First-principles data

compound & symmetry & system & functional & remark & result & measured \\
\hline
SbScO3 & P4mm & - & rev-vdW-DF2 & - & atomic volume 14 A^3/atom & - \\
Fe6Co6PtNi & P4mm & at 8 GPa & DFT (PBE) & - & magnetization M 2.0 μ_B/atom & - \\
NbRuO4 & Cmmm, #65 & +0.8% uniaxial strain along [100] & HSEsol & - & maximum spin magnetic moment on a single atom 0.731 μ_B & - \\
NbCu2KSe4 & Ama2, #40 & -0.8% biaxial strain in the (001) plane & DFT (PBE) & doubtful & reciprocal of the direction-averaged inverse hole effective mass 1.071 m_e & - \\
HfCaO2S & P4/mmm, #123 & at 9 GPa & RPBE & - & calculated Eg 2.1 eV & - \\
Co6TiGe6 & P6/mmm, #191 & - & DFT (PBE) & - & cell length a 5.033 Å; cell length c 7.701 Å & - \\
LiMnO2 & Fddd & -2.25% biaxial strain in the (001) plane, other dimensions held & RPBE & - & magnetization M 0.0 μ_B/atom & - \\
YScNb2O8 & P1 & -1% uniaxial strain along [010] & AM05 & - & calculated Eg (direct) 2.840 eV & - \\
NbZr2O6 & I4/mmm & - & SevenNet-l3i5 (machine-learned potential) & - & ΔHf -2.9 eV atom⁻¹ & - \\
CrTiCN & Cm & +3.6% biaxial strain in the (001) plane & DFT (PBEsol) & - & maximum distance from Cr to its first-shell neighbors 2.134 Å; εzz (z normal to the (001) plane) -2.023 % & - \\
Hg2ClBr3 & - & isolated sheet & HSE06 hybrid DFT & - & calculated Eg (direct) 4.003 eV & - \\
Al2AsSb & P4/mmm & at 1 GPa & r2SCAN meta-GGA & - & cell length a 3.899 Å; cell length c 5.467 Å; density 5.008 g/cm³; mean NN distance 2.734 Å; minimum first-shell coordination distance d_min of As 2.734 Å; maximum distance from As to its first-shell neighbors 2.757 Å & - \\
YOI & P4/nmm & - & PBE+D3(BJ) & - & density 5.522 g/cm³; mean NN distance 2.612 Å; cell length a 3.914 Å; cell length c 9.099 Å; average nearest-neighbor distance at the 4-coordinate Y site 2.242 Å & a = 3.92 Å \\
Ga2Al3As3Sb2 & R3m, #160 & - & DFT (PBE) & - & cell length a 4.193 Å; cell length c 51.47 Å; density 4.377 g/cm³; mean NN distance 2.526 Å & - \\
PbVCSn & Pmm2, #25 & - & DFT-LDA & - & electronic DOS in a window of about ±0.2 eV centered on the Fermi energy 0.641 states/eV per atom & - \\
SnGeSTe & R3m, #160 & +1.12% shear strain between [1-100] and [0001] & optB88-vdW & - & calculated Eg 0.4 eV & - \\